Simulation summary

Q: What does DFT (PBEsol) give for AlCsS$_{2}$ [C2/c]?
A: The reciprocal of the direction-averaged inverse hole effective mass is 1.826 m0, the Voigt–Reuss–Hill shear modulus is 8.49 GPa, the Hill-averaged Young's modulus is 21.77 GPa, the ν$_{H}$ is 0.283 and the longitudinal acoustic velocity (polycrystalline average) is 3.009 km s⁻¹.

Q: What does hybrid DFT (HSE06) give for PtHfS$_{2}$Se$_{2}$ [C2/m]?
A: The calculated direct gap E$_{g}$,dir is 1.242 eV.

Task: estimate the WC result for Nb$_{5}$Si [Cmmm] (remark: doubtful: it includes the strain energy of another functional's geometry).
Answer: formation energy -0.20 eV atom⁻¹

Task: estimate the DFT (PBEsol) result for Al$_{5}$In$_{2}$P$_{4}$As$_{3}$ [R3m].
Answer: reciprocal of the direction-averaged inverse hole effective mass 0.242 m0

Q: What does DFT (r2SCAN) give for V$_{2}$B$_{3}$ [Cmcm] (-2% biaxial strain in the (001) plane)?
A: The unit-cell edge length a is 2.961 Å, the length of lattice vector b is 17.97 Å, the lattice parameter c is 2.991 Å, the crystallographic density D$_{x}$ is 5.604 g/cm^3, the average nearest-neighbor distance is 1.911 Å and the d$_{min}$(B–first shell) is 1.697 Å.
When V2B3 (Cmcm) is measured, a = 3.06, b = 18.429, c = 2.984 Å (diffraction, on the paper's own axes).

Task: estimate the BEEF-vdW result for Ni$_{2}$Ta$_{3}$ [I4/mmm].
Answer: average volume per atom 15.5 Å³ per atom

Task: estimate the DFT (r2SCAN) result for GaRuGe [F$\bar{4}$3m].
Answer: near-Fermi-level density of states (DOS, window half-width ≈ 0.2 eV) 0.537 states/eV per atom, average electron speed at the Fermi level 7.295 10⁵ m/s, ħω_p (directional average) 7.068 eV and ⟨ρλ⟩ (orientational average) 7.959 10⁻¹⁶ Ω m²

Q: What does DFT (LDA) give for CoMgO$_{2}$ [P4/mmm] (remark: not the ground state)?
A: The near-Fermi-level density of states (DOS, window half-width ≈ 0.2 eV) is 1.097 states/eV per atom, the average electron speed at the Fermi level is 1.658 10⁵ m/s, the degree of spin polarisation around E$_{F}$ is -69.28 % and the maximum site-projected spin moment is 1.987 μ_B.

Task: estimate the rigid-ion Morse (force field) result for AlZn$_{3}$ScO$_{6}$ [R3m].
Answer: bulk modulus K 181 GPa

Task: estimate the PET-MAD-S 1.6 (machine-learned potential) result for CuAuTiMg [F$\bar{4}$3m].
Answer: longitudinal acoustic velocity (polycrystalline average) 4.053 km s⁻¹, transverse elastic wave velocity in the polycrystal 1.903 km s⁻¹ and Debye temperature Θ$_{D}$ from the average sound velocity 253.8 K

Q: What does DFT (PBEsol) give for Zn$_{2}$InZr [I$\bar{4}$m2]?
A: The ⟨ρλ⟩ (orientational average) is 9.126 10⁻¹⁶ Ω m², the basal-plane resistivity scaling figure of merit (ρ$_{0λ}$) is 9.934 10⁻¹⁶ Ω m², the ρλ product along [001] is 7.849 10⁻¹⁶ Ω m², the ν$_{H}$ is 0.370, the longitudinal acoustic velocity (polycrystalline average) is 4.123 km s⁻¹ and the transverse elastic wave velocity in the polycrystal is 1.874 km s⁻¹.

Task: estimate the DFT (r2SCAN) result for TiNbFe [Imma].
Answer: formation energy 0.10 eV atom⁻¹

Task: estimate the DFT (r2SCAN) result for LiF$_{2}$ [P$\bar{1}$].
Answer: ε(0) 6.0

Q: What does rev-vdW-DF2 give for Al$_{4}$CoIr$_{2}$ [R$\bar{3}$m]?
A: The near-Fermi-level density of states (DOS, window half-width ≈ 0.2 eV) is 0.545 states/eV per atom.

Task: estimate the DFT (r2SCAN) result for AlGaNP [P3m1] (-0.75% uniaxial strain along [11-20]).
Answer: strain energy E$_{s}$ 0.386 meV per atom and applied uniaxial stress (σ > 0 for tension) -1.228 GPa

Task: estimate the PET-OMat-S (machine-learned potential) result for YHfZr2 [P4/mmm].
Answer: formation energy 0.15 eV atom⁻¹